When MoNb₃N₄ (Pm3̄m, no. 221) is calculated with PBEsol, the calculated band gap is 0.0 eV.
We ran LDA on ZnSc2O4 (Fd-3m) (remark: doubtful: it includes the strain energy of another functional's geometry) and found that its energy of formation is -3.3 eV/atom.
We ran SevenNet-l3i5 (machine-learned potential) on Hf₂InCuO₆ (P4/mmm, no. 123) and found that its volume is 14 Å³/atom.
When PtTiSi₂ (Pmmm, no. 47) (-3.6% [010] uniaxial strain, lateral dimensions fixed) is calculated with PBE, the density of states within about 0.4 eV of the Fermi level is 0.541 states/eV per atom.
We ran PBE+D3(BJ) on VRe₃S₅Se₃ (P3m1, no. 156) and found that its energy of formation is -0.5 eV/atom.
We ran PBEsol on Li2TaNbO6 (R3) (-1.5% uniaxial strain along [0001]) and found that its mean transverse strain is 0.437 %.
We ran RPBE+D3 on Al₂PAs (Pm, no. 6) and found that its hole mass (harmonic mean over directions) is 0.301 m_e.
When Al₈Co₄Hf (I4/mmm, no. 139) is calculated with MACE-MPA-0 (machine-learned potential), the elastic constant C44 is 59.62 GPa.
When MgSn5O6 (Cm) (+2.4% uniaxial strain along [010]) is calculated with PBEsol, the calculated band gap is 1.2 eV.
When cubic mercury(II) fluoride (at 2.5 gigapascals) is calculated with PBEsol (remark: doubtful), the static permittivity is 11.
When fcc titanium is calculated with PBE, the bulk modulus is 110 GPa. In the lab, Ti (P63/mmc) shows a bulk modulus of 107.3 GPa (300 K).
We ran PBEsol on copper(II) oxide (P4₂/mmc, no. 131) (remark: without LO-TO splitting) and found that its top optical phonon is 543 cm-1. In experiments on CuO (monoclinic (tenorite), C2/c), the highest zone-centre phonon is 625 cm⁻¹ (powder, 300 K, Raman spectroscopy).
When SnVSe₄ (P2/m, no. 10) is calculated with r²SCAN, the net moment is 0.0 μB/atom.
We ran r²SCAN on Sc₃In₂N₅ (C2/m, no. 12) and found that its calculated band gap is 2.0 eV.
We ran PBEsol on VNbTiN₃ (P6̄m2, no. 187) (P6̄m2-type order, 0% pairs of dissimilar atoms) (remark: doubtful: it includes the strain energy of another functional's geometry) and found that its energy of formation is -1.4 eV/atom.
We ran r²SCAN on PbNiCoMn (F4̄3m, no. 216) and found that its density of states within about 0.2 eV of the Fermi level is 0.225 states/eV per atom, its mean Fermi velocity is 7.597 10⁵ m/s, its spin polarisation near the Fermi level is 46.44 % and its largest spin moment on one atom is 3.884 μB.
We ran SevenNet-0 (machine-learned potential) on Zn₂TiGe (P4/mmm, no. 123) and found that its volume is 16 Å³/atom.
We ran rigid-ion Morse (force field) on BaSrZr2O6 (Amm2) (started as Cm) (remark: doubtful) and found that its volume is 15 Å³/atom.
When YScN₂ (P3m1, no. 156) is calculated with MACE-MPA-0 (machine-learned potential) (remark: doubtful), the shear modulus (Hill average) is 54.09 GPa, the Young's modulus (Hill average) is 143.1 GPa, the elastic constant C11 is 171.8 GPa, the elastic constant C12 is 129.1 GPa, the elastic constant C13 is 83.80 GPa and the elastic constant C33 is 279.2 GPa.
When CdMgSSe (Pmm2, no. 25) (-1% [010] uniaxial strain) is calculated with PBE, the calculated smallest direct gap is 1.681 eV.
When hafnium zirconate (Pmmn, no. 59) (under biaxial strain of -0.75% in the (001) plane) is calculated with PBEsol (remark: doubtful), the hole mass (harmonic mean over directions) is 1.204 m_e.
When AuAgO (F-43m) is calculated with rSCAN, the density of states within about 0.2 eV of the Fermi level is 0.766 states/eV per atom and the mean Fermi velocity is 1.411 10⁵ m/s.
When Al₃GaO₆ (R3̄, no. 148) (-1% [112̄0] uniaxial strain) is calculated with PBE, the mean transverse strain is 0.260 %.
We ran GLLB-SC on vacancy-ordered double perovskite cesium hexachlorotellurate ((001) biaxial strain, ε∥ = +2%, ε⊥ = 0) and found that its mean electron mass is 0.88 m_e.
We ran PBEsol on Al₅CuAg₄ (P6̄m2, no. 187) (-1.5% [0001] uniaxial strain) and found that its mean transverse strain is 0.449 %.
We ran LDA on MoW₂NbSi₈ (P2/m, no. 10) (under biaxial strain of +2.25% in the (010) plane) and found that its lattice constant a is 6.550 Å, its lattice constant b is 3.147 Å, its lattice constant c is 8.699 Å, its density is 7.808 g/cm³, its mean distance to the nearest neighbour is 2.624 Å and its shortest distance from Mo to its first shell of neighbours is 2.619 Å.
We ran HSE06@PBE on hafnium dioxide (P4₂/nmc, no. 137) (under biaxial strain of -1.5% in the (001) plane) and found that its calculated band gap is 6.4 eV. As measured, unstrained HfO2 (P21/c) has a band gap of 5.9 eV.
We ran SevenNet-0 (machine-learned potential) on RhCo (P6̄m2, no. 187) and found that its energy of formation is 0.1 eV/atom.
When NiLiP₂O₇ (C2, no. 5) (under biaxial strain of +0.8% in the (100) plane) is calculated with SevenNet-0 (machine-learned potential), the volume is 11 Å³/atom.
When Al₂SeS (P6̄m2, no. 187) is calculated with PBE+D3(BJ), the elastic constant C13 is 10.26 GPa, the elastic constant C33 is 36.25 GPa and the elastic constant C44 is 9.17 GPa.
When MoCo9 (P-6m2) (+1.6% biaxial strain in the (0001) plane, other dimensions held) is calculated with EAM (force field), the energy relative to the unstrained cell is 6.974 meV/atom and the mean in-plane stress, positive in tension is 5.704 GPa.
We ran PBE+D3(BJ) on magnesium diiodide (R3̄m, no. 166) (under biaxial strain of -1.5% in the (0001) plane) and found that its volume is 33 Å³/atom. Experimentally, unstrained MgI2 (P-3m1) has a volume of 34.18 Å³/atom (150 K, diffraction).